Task: estimate the DFT (LDA) result for a (100) slab of orthorhombic NiTiSi (d_slab = 6.2 Å).
Answer: work function 4.6 eV

Q: What does DFT (PBE) give for a (010) slab of Mg₂PdPt (C2/m) (d_slab = 9.0 Å)?
A: The work function is 3.8 eV.

Q: What does DFT (r2SCAN) give for a (010) slab of MoTi₃N₂ (Imm2) (d_slab = 8.3 Å)?
A: The work function is 3.6 eV.

Q: What does PBE+D3(BJ) give for a freestanding sheet of zirconium ditelluride (ZrTe₂) (P3̄m1) (3 layers thick)?
A: The work function is 4.9 eV.

Q: What does revPBE give for a (101̄1) slab of tellurium-I (d_slab = 5.3 Å)?
A: The work function is 5.0 eV.
As measured, Te (P3121) has a work function of 4.95 eV.

Q: What does DFT (PBE) give for a (001) slab of orthorhombic SnTi₃ (d_slab = 9.4 Å)?
A: The work function is 4.3 eV.

Q: What does revPBE give for a (001) slab of C49 titanium disilicide (d_slab = 8.8 Å)?
A: The work function is 4.2 eV.
Experimentally, TiSi2 (Fddd) has a work function of 4 eV (approximate mid-value of reported values).

Q: What does DFT (PBEsol) give for a Sb_Te center in a sheet of tungsten ditelluride (WTe₂) (in-plane strain ε_xx = ε_yy = +1%, 12.5% Sb) (remark: doubtful)?
A: The work function is 4.7 eV.

Q: What does DFT (PBE) give for a thin (101̄0)-oriented layer of palladium (Pd) (t ≈ 9 Å, outermost Pd atoms replaced with Pt)?
A: The work function is 5.8 eV.

Q: What does DFT (PBE) give for a (110) slab of NiPdGeSi (Pmm2) (d_slab = 4.6 Å)?
A: The work function is 4.6 eV.

Q: What does DFT (PBE) give for a (001) slab of alpha-PtTi (d_slab = 19.3 Å)?
A: The work function is 3.8 eV.

Task: estimate the revPBE result for a thin (101̄0)-oriented layer of nickel (Ni) (t ≈ 9 Å, outermost Ni atoms replaced with Pt).
Answer: work function 5.3 eV

Q: What does DFT (PBE) give for a freestanding sheet of ZrHf₂Se₃Te₃ (Cm) (1L)?
A: The work function is 4.9 eV.

Q: What does DFT (LDA) give for a (010) slab of V₂Hf₂CN₃ (C2/m) (d_slab = 4.6 Å)?
A: The work function is 3.6 eV.

Task: estimate the DFT (PBEsol) result for a thin (001)-oriented layer of iron (Fe) (t ≈ 14 Å, outermost Fe atoms replaced with Co) (remark: doubtful).
Answer: work function 4.7 eV

Task: estimate the DFT (PBE) result for a (100) slab of iridium oxide (IrO₂) (P4₂/mnm) (d_slab = 13.5 Å).
Answer: work function 6.1 eV